D022 vanadium trialuminide; SevenNet-l3i5 (machine-learned potential); mean atomic volume: 15 Å3/atom
TlLi2BiCl6 (R-3), at 1 GPa; r²SCAN; mean atomic volume: 28 Å3/atom
CaSmPd2As2 (P-3m1); GGA-PBEsol; mean atomic volume: 21 Å3/atom
Ca2Ag7AuP4 (Pm); r²SCAN; mean atomic volume: 19 Å3/atom
NbVS5 (P4/nmm); r²SCAN; mean atomic volume: 25 Å3/atom
σ-Ta2Al (P4_2/mnm), -0.5% uniaxial strain along [100]; PET-MAD-S 1.6 (machine-learned potential); mean atomic volume: 17 Å3/atom
alpha-IrSn4; PET-OMat-S (machine-learned potential); mean atomic volume: 24 Å3/atom; vs measured: IrSn4 (I41/acd): volume 22.66 Å³/atom (diffraction)
defect chalcopyrite mercury indium selenide; PBEsol+D3; mean atomic volume: 27 Å3/atom; vs measured: volume 28.00 Å³/atom (diffraction)
MnFePtNi (P4mm); PET-OMat-S (machine-learned potential) (remark: not the ground state); mean atomic volume: 13 Å3/atom
MgCoNi3O8 (R-3m), +3% biaxial strain in the (11-20) plane; HISS; mean atomic volume: 10 Å3/atom
Hf4InC2Bi (P-6m2); MACE-MPA-0 (machine-learned potential); mean atomic volume: 18 Å3/atom
Ti3Sn (Pm-3m); LDA; mean atomic volume: 17 Å3/atom
LaRu2FeO6 (R3); OFR2 (remark: doubtful); mean atomic volume: 11 Å3/atom
Pb2SnHgS4 (P2/m); MACE-MPA-0 (machine-learned potential); mean atomic volume: 25 Å3/atom
Nb2W3Pt (Cmmm); SevenNet-l3i5 (machine-learned potential); mean atomic volume: 17 Å3/atom
HfPd2In (P4/mmm), +1.6% biaxial strain in the (001) plane; r2SCAN+SOC; mean atomic volume: 18 Å3/atom